Computed values

Experiment gives C (Fd-3m) a smallest direct gap of 7.06 eV (extrapolated to 0 K, by spectroscopic ellipsometry, on type IIa diamond, or 7.14 eV by another analysis of the spectra). Within PBEsol0, diamond (carbon) (shear strain of +5.4% between the [110] and [001] directions) is found to have a computed direct band gap of 6.747 eV.
InCu7O4 in C2/m (+2.25% biaxial strain in the (001) plane, other dimensions held) was studied in PBE, where its computed direct band gap equals 0.777 eV.
ordered In<sub>0.75</sub>Ga<sub>0.25</sub>N in Pm, monoclinic was studied in mBJ, where its computed direct band gap equals 1.120 eV.
Measurements on GaSb (P63mc) find a band gap of 0.84 eV (nanostructure, monochromated valence EELS onset). Within PBEsol, wurtzite gallium antimonide in P6<sub>3</sub>mc, hexagonal (remark: doubtful: the gap is so narrow that the bands may be crossed or inverted) is found to have a computed direct band gap of 0.067 eV.